First-principles data

CuGeP2 (I-42d), cell parameters taken from CuSnP2 / PBE / near-Fermi-level density of states (DOS, window half-width ≈ 0.2 eV) 0.586 states/eV per atom
cobalt nickel germanide CoNi3Ge4 (Pm) / LDA (remark: doubtful: it includes the strain energy of another functional's geometry) / ΔEf -0.37 eV per atom
Zr2NSe (R-3m) / PBEsol / cell volume per atom 15.7 Å^3/atom
In2Fe2CSe (P4mm), -1.6% biaxial strain in the (001) plane / PET-OMat-S (machine-learned potential) / E(ε) − E(0) 5.644 meV atom⁻¹ / ⟨σ∥⟩ (tension positive) -3.082 GPa
HgZnSTe (P-4m2) / Stillinger-Weber (force field) / Hill-averaged shear modulus GH 22.59 GPa / Hill Young's modulus EH 60.95 GPa / elastic tensor component C11 99.04 GPa / elastic tensor component C12 48.13 GPa / elastic tensor component C13 56.02 GPa / elastic tensor component C33 86.88 GPa
CuAlSSe (Cc) / PBEsol / hole effective mass (harmonic mean over directions) 0.447 mₑ
Hf2InC MAX phase, +1.5% (0001) biaxial strain / PET-MAD-S 1.6 (machine-learned potential) / cell volume per atom 17.9 Å^3/atom
yttrium indium aluminum oxide YIn2AlO6 (R3), +0.8% uniaxial strain parallel to [0001] / PBEsol / hole effective mass (harmonic mean over directions) 2.140 mₑ / E(ε) − E(0) 0.365 meV atom⁻¹ / applied uniaxial stress (σ > 0 for tension) 1.484 GPa
CsICl2 (R-3m) / LDA+SOC / calculated Eg 1.95 eV
zinc-blende AlP / GW (G0W0@LDA) / calculated Eg 2.42 eV; vs experiment: band gap 2.45 eV (300 K, indirect absorption edge)
sodium barium chromium fluoride NaBaCrF6 (P-31c) / PBE+U / cell volume per atom 16.8 Å^3/atom
Ga2Al2PAs3 (P-4m2), +0.5% (001) biaxial strain / r2SCAN+D3(BJ)-ATM / mean electronic dielectric constant ε∞ 9.398 / directionally averaged long-wavelength refractive index 3.066